Task: estimate the PBE+D3 result for Heusler Ni2HfAl (Fm-3m).
Answer: E$_{form}$ -0.64 eV/atom
Measurements on it find a formation enthalpy of -232.8 kJ/mol (high-temperature direct synthesis calorimetry).

Q: What does GGA-PBEsol give for alpha-Zn$_2$BaAs$_2$?
A: The a is 9.886 Å, the unit-cell parameter b is 4.217 Å and the cell length c is 10.772 Å.
In the lab, Zn2BaAs2 (Pnma) shows a = 10.01, b = 4.246, c = 10.91 Å (diffraction, on the paper's own axes).

Q: What does PBE0 give for sodium trifluoromanganate (Pnma)?
A: The aggregate shear modulus is 28.7 GPa, the effective isotropic Young modulus Y is 74.8 GPa, the isotropic Poisson's ratio is 0.305, the C11 is 118 GPa, the C12 is 41.2 GPa and the C13 is 50.8 GPa.

Task: estimate the PBE0 result for rock-salt europium(II) selenide.
Answer: local spin moment on Eu 6.92 μB
As measured, it has an ordered moment of 6.96 μB (NaCl type, for Eu, extrapolated to 0 K).

Q: What does r²SCAN+D4 give for magnesium sulphide (F$\bar{4}$3m)?
A: The E$_{form}$ is -1.67 eV/atom.
Measurements on MgS (Fm-3m) find a formation enthalpy of -333 kJ/mol.

Task: estimate the BEEF-vdW result for TlHgCl3 (Pnma).
Answer: a 10.115 Å, unit-cell parameter b 4.591 Å and cell length c 14.444 Å
As measured, it has a = 9.16, b = 4.355, c = 14.04 Å (powder X-ray diffraction, on the paper's own axes).

Task: estimate the BEEF-vdW result for strontium (Fm$\bar{3}$m).
Answer: cell volume per atom 55.6 Å^3/atom
In the lab, Sr (Fm-3m) shows a volume of 56.32 Å³/atom (diffraction).

Q: What does PBEsol, harmonic, on the crystal relaxed again in that give for ceria (cerium(IV) oxide) (Fm$\bar{3}$m) (remark: without LO-TO splitting)?
A: The maximum zone-center phonon frequency (no LO-TO splitting) is 434 cm-1.
Measurements on it find a highest zone-centre phonon of 465 cm⁻¹ (fluorite).